Calculated properties

formula	space group	method	atomic volume [A^3/atom]	lab value
calcite (CaCO<sub>3</sub>)	-	PBE+U	12.7	volume = 12.25 Å³/atom (297 K, diffraction)
orthorhombic ordered Sn<sub>0.5</sub>Si<sub>0.5</sub>O<sub>2</sub>	Pmn2<sub>1</sub>, no. 31	rigid-ion Morse (force field)	10.1	-
tetragonal intermetallic CuRu	P4/mmm, no. 123	DFT-PBEsol	12.6	-
rhombohedral intermetallic Nb<sub>2</sub>WCo<sub>9</sub>	R3m, no. 160	DFT-PBEsol	11.4	-
alpha-quartz GeO2	P3221	MACE-MPA-0 (machine-learned potential)	14.4	volume = 13.54 Å³/atom (298 K, diffraction)
Cs2Li2Br3Cl	P4mm	DFT-PBEsol	31.2	-
monoclinic HgZn<sub>3</sub>Cd<sub>2</sub>Mg<sub>2</sub>Te<sub>8</sub>	Cm, no. 8	DFT-PBE	33.2	-
orthorhombic MnCoCTe	Pmn2<sub>1</sub>, no. 31	DFT-PBEsol	13.6	-
monoclinic SnHfGe<sub>4</sub>Si<sub>2</sub>O<sub>16</sub>	C2/m, no. 12	DFT (r2SCAN)	9.6	-
cubic ordered Ta<sub>0.75</sub>Nb<sub>0.25</sub>C	Pm-3m, no. 221	LAK	11.4	-
cubic cobalt ruthenium silicide CoRu<sub>3</sub>Si<sub>8</sub>	Pm-3m, no. 221	MACE-MPA-0 (machine-learned potential)	14.6	-
orthorhombic ruthenium nickel silicide RuNiSi<sub>2</sub>	Pmn2<sub>1</sub>, no. 31	DFT-PBE	13.0	-
rhombohedral ordered AlP<sub>0.5</sub>Sb<sub>0.5</sub>	R3m, no. 160	DFT-PBE	25.2	-
SrHfCO	R3m	DFT-PBE	15.2	-
rhombohedral aluminum fluoride AlF<sub>3</sub>	R-3m, no. 166	PET-MAD-S 1.6 (machine-learned potential)	11.7	AlF3 (R-3c): volume = 10.92 Å³/atom (diffraction)
CsCl-type AgLi	-	DFT (r2SCAN)	15.5	volume = 15.90 Å³/atom (diffraction)
monoclinic ordered Sn<sub>0.5</sub>Ge<sub>0.5</sub>O<sub>2</sub>	Pc, no. 7	DFT-PBEsol	16.9	-
trigonal ordered Cd<sub>0.5</sub>Zn<sub>0.5</sub>S	P3m1, no. 156	PET-OMat-S (machine-learned potential)	23.1	-
rhombohedral lanthanum lutetium aluminum oxide LaLuAl<sub>2</sub>O<sub>6</sub>	R3, no. 146	SevenNet-l3i5 (machine-learned potential)	10.8	-
tetragonal ordered Sc<sub>0.5</sub>Al<sub>0.5</sub>N	P4/mmm, no. 123	DFT-PBEsol	9.9	-
rhombohedral cadmium tin arsenide CdSnAs<sub>2</sub>	R-3m, no. 166	MACE-MPA-0 (machine-learned potential)	23.2	-
tetragonal Li<sub>3</sub>PSe<sub>4</sub>	I-42m, no. 121	PBE+D3(BJ)	21.9	-
spinel Cr<sub>2</sub>CuS<sub>4</sub>	-	SevenNet-0 (machine-learned potential)	17.1	volume = 16.88 Å³/atom (diffraction)
hexagonal hafnium tantalum nitride HfTaN<sub>2</sub>	P-6m2, no. 187	PET-MAD-S 1.6 (machine-learned potential)	11.0	-